DFT results

At the DFT-PBEsol level, the barium strontium titanium oxide Ba2SrTi3O9 in P4mm, #99 (+2.4% equibiaxial strain in (001)) shows an atomic volume of 12.8 Å³ per atom.
At the DFT (LDA) level, cubic perovskite SrHfO3 (remark: doubtful: it includes the strain energy of another functional's geometry) shows a ΔH_f of -3.77 eV atom⁻¹. Experimentally, SrHfO3 (Pnma) has a formation enthalpy of -3.697 eV/atom (298 K, Kubaschewski's thermochemical tables).
According to DFT-PBE, the yttrium indium aluminum nitride YIn2AlN4 in I4/mmm, #139 (at p = 8 GPa) (remark: without LO-TO splitting) has a top zone-centre optical mode of 606 cm⁻¹.
At the DFT (LDA) level, IrPt intermetallic in R-3m, #166 shows an atomic volume of 14.2 Å³ per atom.
According to DFT-PBEsol, wurtzite ZnTe (-1.5% equibiaxial strain in (0001)) has a calculated minimum direct band gap of 1.277 eV. As measured, ZnTe (P63mc) has a band gap of 2.3 eV (nanostructure, micro-photoluminescence of single nanowires at room temperature).
According to GW (G0W0@PBE), wurtzite BN (+1.5% equibiaxial strain in (10-10)) has a calculated E_gap of 6.74 eV. In the lab, unstrained BN (hexagonal, P63/mmc) shows a band gap of 6.0 eV (direct).
At the GFN1-xTB (tight binding) level, GeSi2 in P-3m1, #164 shows a minimum optical phonon frequency ω_min at the Γ point (imaginary modes negative) of 60.66 cm⁻¹.
At the DFT-PBEsol level, PbCd5Se5Te in Cm shows a D_calc of 5.945 g/cm3, an avg. NN distance r_NN of 2.667 Å, an a of 14.94 Å, a lattice parameter b of 4.406 Å, a unit-cell parameter c of 12.62 Å and a lattice angle β of the conventional cell of 119.7 deg.
According to PBE+D3(BJ), WMo2ReS8 in Imm2 has a ΔH_f of -0.84 eV atom⁻¹.
At the PBE+D3(BJ) level, the potassium copper fluoride KCuF2 in P4/mmm, #123 shows a ΔH_f of -1.61 eV atom⁻¹.
At the DFT (LDA) level, SiZr3O8 in Pmm2, #25 shows an atomic volume of 10.4 Å³ per atom.
At the DFT-PBEsol level, InAlN2 in P-4m2 (on the lattice of GaAlN2) shows a harmonic mean of the directional hole effective masses of 0.462 m_0, a VRH shear modulus G of 59.93 GPa, a Young's modulus E in the Hill approximation of 168.8 GPa, a C11 of 440.0 GPa and a C12 of 201.9 GPa.
According to MACE-MPA-0 (machine-learned potential), AlCu in P4/mmm (+2.25% biaxial strain in the (001) plane) has an atomic volume of 13.4 Å³ per atom. Experiment gives unstrained AlCu (C2/m) a volume of 14.03 Å³/atom (diffraction).
According to PET-MAD-S 1.6+D3(BJ) (machine-learned potential), Al2B4N5P in Amm2 has a ΔH_f of -0.42 eV atom⁻¹.
At the DFT-PBEsol level, ordered Cd0.5Zn0.5S in P3m1, #156 shows an atomic volume of 21.9 Å³ per atom.
At the r2SCAN+D3(BJ) level, the copper tin oxide CuSn3O4 in Pmm2, #25 shows an atomic volume of 16.9 Å³ per atom.
At the HSE06@PBE level, ordered In0.25Ga0.75Se in Cm, #8 (+1.6% equibiaxial strain in (100)) shows a calculated minimum direct band gap of 1.019 eV.
At the DFT-PBE level, the hafnium silicide HfSi2 in Fddd, #70 shows an atomic volume of 16.2 Å³ per atom. As measured, HfSi2 (Cmcm) has a volume of 16.23 Å³/atom (diffraction).
At the DFT-PBEsol level, FeNiB2 in I-4m2 (-1.5% biaxial strain in the (110) plane) shows a net magnetization of 0.21 Bohr magnetons per atom.
At the DFT-PBEsol level, FeCo2Ni3 intermetallic in P4mm, #99 shows a net magnetization of 1.27 Bohr magnetons per atom.
According to DFT-PBEsol, Si2GeO6 in C222, #21 has a calculated E_gap of 4.77 eV.
According to MACE-MPA-0 (machine-learned potential), Hg3S2Se in P-3m1, #164 (remark: without LO-TO splitting) has a top zone-centre optical mode of 197 cm⁻¹.
According to rSCAN, the palladium nickel silicide Pd3Ni3Si2 in Pmmm, #47 (remark: doubtful: it includes the strain energy of another functional's geometry) has a ΔH_f of -0.34 eV atom⁻¹.
At the rev-vdW-DF2 level, Re4Se3Te5 in Pm shows a D_calc of 9.529 g/cm3, an avg. NN distance r_NN of 2.593 Å, an a of 6.158 Å, a lattice parameter b of 3.272 Å, a unit-cell parameter c of 14.01 Å and a lattice angle β of the conventional cell of 91.30 deg.